DFT results

chalcopyrite copper gallium selenide [I-42d], -1.6% biaxial strain in the (001) plane | GGA-PBEsol | a: 5.486 angstrom | unit-cell parameter c: 11.36 angstrom; vs expt.: unstrained CuGaSe2 (chalcopyrite, I-42d): a = 5.618, c = 11.01 Å (298 K)
ordered Cd₀.₅Zn₀.₅O [P3m1] | GGA-PBEsol | a: 3.370 angstrom | unit-cell parameter c: 5.615 angstrom | crystal density: 6.309 g cm⁻³ | average distance from each atom to its closest neighbor: 2.013 angstrom | mean separation ⟨d⟩ between cadmium and its 4 closest neighbors: 2.161 angstrom
delafossite AgInO2 [R-3m] | GGA-PBEsol | a: 3.283 angstrom | unit-cell parameter c: 18.81 angstrom; vs expt.: a = 3.276, c = 18.875 Å (3-layer polytype, powder X-ray diffraction)
ordered CdSe₀.₂₅S₀.₇₅ [P-43m], Li at the Cd position, site fraction 1/16 | GGA-PBEsol | a: 5.852 angstrom | mean dopant–neighbour distance over the 4 closest atoms: 2.444 angstrom | volume change per atom: -1.430 %
FePtNi [P3m1] | GGA-PBEsol | a: 2.635 angstrom | unit-cell parameter c: 6.267 angstrom | crystal density: 13.64 g cm⁻³ | average distance from each atom to its closest neighbor: 2.509 angstrom | minimum interatomic distance: 2.446 angstrom
Hf2Zr3Pb [P-6m2], Ti substituting for Zr (next to 6 Hf and 6 Zr), 16.7% Ti | GGA-PBEsol | a: 3.216 angstrom | unit-cell parameter c: 14.89 angstrom | mean dopant–neighbour distance over the 12 closest atoms: 3.088 angstrom | volume change per atom: -1.951 %
ScNbSi₄ [F222] | GGA-PBEsol | a: 4.911 angstrom | lattice parameter b: 8.402 angstrom | unit-cell parameter c: 8.756 angstrom | crystal density: 4.599 g cm⁻³ | average distance from each atom to its closest neighbor: 2.590 angstrom | minimum interatomic distance: 2.572 angstrom
Ge4Si3C [R3m], Al substituting for Ge (site 2 of 4), 1 in 16 | GGA-PBEsol | a: 3.763 angstrom | unit-cell parameter c: 37.39 angstrom | mean dopant–neighbour distance over the 4 closest atoms: 2.373 angstrom | volume change per atom: 0.239 %